Computed values

At the HISS+SOC level, Cd2Zn3S3Se2 (R3m) shows a calculated energy band gap of 2.0 eV.

According to HSEsol, In₄NP₃ (R3m) (under biaxial strain of +3% in the (0001) plane, other dimensions fixed) has a calculated energy band gap of 0.0 eV.

At the HSE06 level, Sr₅BaSSe₃Te₂ (Cm) shows a calculated energy band gap of 2.6 eV.

According to HSE06, Ag₂CaTe₂ (P-3m1) has a calculated energy band gap of 1.8 eV.

At the HSE06 level, In₄GeBi₂S (I-42m) (lattice fixed to that of In₄GeSb₂S) shows a calculated energy band gap of 0.0 eV.

According to HISS, AlCoZnZr (F-43m) has a calculated energy band gap of 0.3 eV.

At the HISS level, InPt₂F₈ (C2/m) (biaxial ε∥ = +1%, (010) plane) shows a calculated energy band gap of 0.0 eV.

At the RS-DDH level, TiLiNO (Pmmn) shows a calculated energy band gap of 2.1 eV.

According to PBEsol, InAl₃PAsSb₂ (Amm2) has a calculated energy band gap of 0.5 eV.

At the HSE06 level, Pd₂YAg (P4/mmm) shows a calculated energy band gap of 0.0 eV.

According to r2SCAN+rVV10, AlPt₄ (I4/m) has a calculated energy band gap of 0.0 eV.

According to HSE06, Ag₄ZrY (Cmmm) has a calculated energy band gap of 0.0 eV.

At the AM05 level, cinnabar-type HgTe (biaxial ε∥ = +1%, (11-20) plane) shows a calculated energy band gap of 0.3 eV. In experiments on unstrained HgTe (F-43m), the band gap is 0 eV (a semimetal, at an unstated temperature).

At the r2SCAN+rVV10 level, MnSr₂O₂Cl₂ (I4/mmm) (remark: doubtful: the gap is so narrow that the bands may be crossed or inverted) shows a calculated energy band gap of 0.0 eV.

According to HSEsol, SnPd₂Y (Fm-3m) has a calculated energy band gap of 0.0 eV. When it is measured, the band gap is 0 eV (D0_3 (BiF3 type), a metal, no gap).

According to HSE06, Al₅Ta₃ (Fmm2) has a calculated energy band gap of 0.0 eV.

At the LAK level, Zn2Si2PSb3 (C2) shows a calculated energy band gap of 1.2 eV.

According to HISS+SOC, zincblende InSb has a calculated energy band gap of 0.5 eV. Experimentally, InSb (F-43m) has a band gap of 0.18 eV (zincblende, 298 K).

According to r2SCAN+D4, BeHgZn2Te4 (P-4m2) has a calculated energy band gap of 1.3 eV.

At the HSE06 level, Al₃RhTi₂ (P3m1) shows a calculated energy band gap of 0.0 eV.

At the BLYP level, In₄GeP₂S (I-42m) shows a calculated energy band gap of 0.2 eV.

At the HSE06 level, RhSr₂ (Fm-3m) shows a calculated energy band gap of 0.0 eV.

According to r2SCAN-L, δ-Pd2Al3 (P-3m1) has a calculated energy band gap of 0.0 eV.

At the PBEsol level, Ag₄NiCa (P-6m2) shows a calculated energy band gap of 0.0 eV.